Calculated properties

Experimentally, SbSBr (Pnma) has a density of 4.94 g/cm³ (298 K, X-ray). We ran r2SCAN+D3(BJ) on SbSBr in P3m1 and found that its crystal density is 4.609 g/cm3, its average distance from each atom to its closest neighbor is 2.767 Å, its a-axis length is 3.933 Å, its unit-cell parameter c is 6.285 Å and its average nearest-neighbor distance at the 3-coordinate Sb site is 2.657 Å.
We ran DFT-r2SCAN on Sr₃CaPt₄Ga₂ in C2 and found that its crystal density is 8.797 g/cm3, its average distance from each atom to its closest neighbor is 2.789 Å, its a-axis length is 7.162 Å, its lattice parameter b is 9.397 Å, its unit-cell parameter c is 7.161 Å and its β angle of the conventional unit cell is 106.7 deg.
When AlLa₂ in P4/mmm is calculated with DFT-r2SCAN, the crystal density is 5.459 g/cm3, the average distance from each atom to its closest neighbor is 3.351 Å, the a-axis length is 3.746 Å, the unit-cell parameter c is 13.21 Å and the average nearest-neighbor distance at the 12-coordinate Al site is 3.443 Å.
Measurements on MnP (Pnma) find a density of 5.776 g/cm³ (X-ray). We ran DFT-r2SCAN on MnP in Cmcm and found that its crystal density is 6.297 g/cm3, its average distance from each atom to its closest neighbor is 2.217 Å, its a-axis length is 2.940 Å, its lattice parameter b is 7.831 Å, its unit-cell parameter c is 3.937 Å and its average nearest-neighbor distance at the 2-coordinate P site is 2.217 Å.
We ran DFT-PBEsol on Sn₄Ge in I4/m and found that its crystal density is 7.440 g/cm3, its average distance from each atom to its closest neighbor is 3.026 Å and its average distance d_avg from Ge to the 12 nearest atoms is 3.248 Å.
Measurements on BaZrO3 (Pm-3m) find a density of 6.26 g/cm³ (pycnometry). We ran DFT-HSE06 on BaZrO₃ in Imma and found that its crystal density is 6.231 g/cm3, its a-axis length is 5.929 Å, its lattice parameter b is 8.384 Å and its unit-cell parameter c is 5.931 Å.
When BaCaGe₂O₆ in Fm3̄m is calculated with DFT-r2SCAN, the crystal density is 6.184 g/cm3, the average distance from each atom to its closest neighbor is 2.074 Å, the a-axis length is 7.661 Å and the average nearest-neighbor distance at the 12-coordinate Ca site is 2.709 Å.
When Nb3AlC2 in P63/mmc is calculated with DFT-r2SCAN, the crystal density is 6.789 g/cm3, the average distance from each atom to its closest neighbor is 2.306 Å, the a-axis length is 3.114 Å, the unit-cell parameter c is 19.20 Å and the average distance from the Nb site to its first coordination shell is 2.208 Å.
When ZnCd₃O₂S₂ in C2 is calculated with DFT-HSE06, the crystal density is 5.462 g/cm3, the average distance from each atom to its closest neighbor is 2.165 Å, the a-axis length is 11.62 Å, the lattice parameter b is 5.406 Å, the unit-cell parameter c is 5.334 Å and the β angle of the conventional unit cell is 115.1 deg.
Experimentally, LaS2 (cubic) has a density of 4.9 g/cm³ (theoretical density). We ran DFT-r2SCAN on LaS₂ in Pma2 and found that its crystal density is 4.870 g/cm3, its average distance from each atom to its closest neighbor is 2.759 Å, its a-axis length is 8.103 Å, its lattice parameter b is 4.115 Å, its unit-cell parameter c is 8.304 Å and its average distance from the S site to its first coordination shell is 2.837 Å.
When Ga₅PSb₄ in Cm is calculated with DFT-r2SCAN, the crystal density is 5.348 g/cm3, the average distance from each atom to its closest neighbor is 2.541 Å, the a-axis length is 14.04 Å, the lattice parameter b is 4.243 Å, the unit-cell parameter c is 10.38 Å and the β angle of the conventional unit cell is 119.5 deg.
When HfMoB4 in Immm is calculated with DFT-r2SCAN, the crystal density is 9.493 g/cm3, the average distance from each atom to its closest neighbor is 1.995 Å, the a-axis length is 3.102 Å, the lattice parameter b is 5.329 Å, the unit-cell parameter c is 6.724 Å and the average nearest-neighbor distance at the 12-coordinate Mo site is 2.451 Å.
When PbS₂ in Pnnm is calculated with DFT-HSE06, the crystal density is 5.305 g/cm3, the average distance from each atom to its closest neighbor is 2.373 Å, the a-axis length is 5.408 Å, the lattice parameter b is 7.037 Å, the unit-cell parameter c is 4.463 Å and the average nearest-neighbor distance for sulfur atoms is 2.070 Å.
In experiments on Zn (P63/mmc), the density is 7100 kg/m³ (hcp, 293 K). When hcp Zn in P63/mmc is calculated with DFT-PBEsol, the crystal density is 7.792 g/cm3 and the average distance from each atom to its closest neighbor is 2.679 Å.
We ran DFT-PBEsol on Sr₅Mg in P6̄2m and found that its crystal density is 2.782 g/cm3, its average distance from each atom to its closest neighbor is 3.935 Å, its a-axis length is 6.981 Å, its unit-cell parameter c is 6.538 Å and its average nearest-neighbor distance at the 12-coordinate Sr site is 4.028 Å.
We ran DFT-PBEsol on Sc₄Cu₃Ru in Im3̄m and found that its crystal density is 5.984 g/cm3, its average distance from each atom to its closest neighbor is 2.770 Å, its a-axis length is 6.396 Å, its average distance d_avg from Ru to the 8 nearest atoms is 2.770 Å and its average distance d_avg from Cu to the 8 nearest atoms is 2.770 Å.
We ran DFT-r2SCAN on AuSbO₄ in I4̄ and found that its crystal density is 6.968 g/cm3, its average distance from each atom to its closest neighbor is 1.921 Å and its a-axis length is 6.221 Å.
We ran DFT-PBEsol on Ag2AlBTe3Se in P1 and found that its crystal density is 5.894 g/cm3, its average distance from each atom to its closest neighbor is 2.339 Å, its a-axis length is 5.984 Å, its lattice parameter b is 6.082 Å, its unit-cell parameter c is 6.936 Å and its average nearest-neighbor distance for selenium atoms is 2.070 Å.
We ran DFT-r2SCAN on Ru₄Al₃Sn in Im3̄m and found that its crystal density is 8.889 g/cm3, its average distance from each atom to its closest neighbor is 2.636 Å, its a-axis length is 6.088 Å, its average distance d_avg from Al to the 8 nearest atoms is 2.636 Å and its average distance d_avg from Sn to the 8 nearest atoms is 2.636 Å.
When MoRu₂Cu in P4/mmm is calculated with DFT-r2SCAN, the crystal density is 10.99 g/cm3, the average distance from each atom to its closest neighbor is 2.598 Å, the a-axis length is 3.108 Å, the unit-cell parameter c is 5.656 Å and the average nearest-neighbor distance at the 12-coordinate Ru site is 2.732 Å.
We ran DFT-r2SCAN on Ta4GeP3 in C2 and found that its crystal density is 11.40 g/cm3, its average distance from each atom to its closest neighbor is 2.532 Å, its a-axis length is 4.759 Å, its lattice parameter b is 11.44 Å, its unit-cell parameter c is 4.760 Å and its β angle of the conventional unit cell is 91.14 deg.
When CaNiSi₂ in R3m is calculated with DFT-r2SCAN, the crystal density is 3.623 g/cm3, the average distance from each atom to its closest neighbor is 2.491 Å, the a-axis length is 3.861 Å, the unit-cell parameter c is 16.50 Å and the average nearest-neighbor distance at the 11-coordinate Ca site is 3.163 Å.
We ran DFT-r2SCAN on TiMoRu3Ir3 in P4mm and found that its crystal density is 14.96 g/cm3, its average distance from each atom to its closest neighbor is 2.687 Å, its a-axis length is 3.851 Å, its unit-cell parameter c is 7.663 Å and its average nearest-neighbor distance at the 12-coordinate Ir site is 2.721 Å.
We ran DFT-r2SCAN on ZrTaSi₂ in P2₁/m and found that its crystal density is 8.378 g/cm3, its average distance from each atom to its closest neighbor is 2.544 Å, its a-axis length is 5.150 Å, its lattice parameter b is 3.778 Å, its unit-cell parameter c is 6.693 Å and its β angle of the conventional unit cell is 91.47 deg.
When Cs2SiP2 (Ibam) is measured, a = 14.127, b = 7.462, c = 6.196 Å (published cell from J. Less-Common Met. 175, on the paper's own axes). We ran DFT-r2SCAN on Cs2SiP2 in Ibam and found that its crystal density is 3.535 g/cm3, its average distance from each atom to its closest neighbor is 2.772 Å, its a-axis length is 7.550 Å, its lattice parameter b is 14.30 Å, its unit-cell parameter c is 6.194 Å and its average nearest-neighbor distance at the 4-coordinate Si site is 2.283 Å.
We ran DFT-r2SCAN on CdMgPtSb in F4̄3m and found that its crystal density is 9.519 g/cm3, its average distance from each atom to its closest neighbor is 2.951 Å, its a-axis length is 6.815 Å and its average nearest-neighbor distance at the 8-coordinate Cd site is 2.951 Å.
We ran DFT-r2SCAN on ZrVWSi6 in Fmm2 and found that its crystal density is 6.433 g/cm3, its average distance from each atom to its closest neighbor is 2.577 Å, its a-axis length is 4.605 Å, its lattice parameter b is 8.077 Å, its unit-cell parameter c is 13.73 Å and its average nearest-neighbor distance at the 10-coordinate Zr site is 2.694 Å.
When CsCdBiCl6 in P312 is calculated with DFT-r2SCAN, the crystal density is 3.379 g/cm3, the average distance from each atom to its closest neighbor is 2.751 Å, the a-axis length is 6.994 Å, the unit-cell parameter c is 7.737 Å and the average nearest-neighbor distance at the 6-coordinate Cs site is 3.503 Å.
We ran r2SCAN+D3(BJ) on ScIn₃Se₄Te₂ in Cm and found that its crystal density is 5.450 g/cm3, its average distance from each atom to its closest neighbor is 2.660 Å, its a-axis length is 19.94 Å, its lattice parameter b is 4.113 Å, its unit-cell parameter c is 7.175 Å and its β angle of the conventional unit cell is 95.96 deg.
We ran DFT-r2SCAN on Tl3BiTe4 in I4/mmm and found that its crystal density is 8.197 g/cm3, its average distance from each atom to its closest neighbor is 3.180 Å, its a-axis length is 6.376 Å, its unit-cell parameter c is 13.28 Å and its average nearest-neighbor distance at the 6-coordinate Tl site is 3.251 Å.
When Cu₂MgSiTe₄ in I4̄2m is calculated with DFT-r2SCAN, the crystal density is 5.153 g/cm3, the average distance from each atom to its closest neighbor is 2.590 Å, the a-axis length is 6.136 Å, the unit-cell parameter c is 11.81 Å and the average nearest-neighbor distance at the 4-coordinate Mg site is 2.809 Å.
We ran DFT-r2SCAN on Hf₂Ti₄CN₃ in C2 and found that its crystal density is 7.989 g/cm3, its average distance from each atom to its closest neighbor is 2.116 Å, its a-axis length is 5.196 Å, its lattice parameter b is 9.650 Å, its unit-cell parameter c is 5.195 Å and its β angle of the conventional unit cell is 106.0 deg.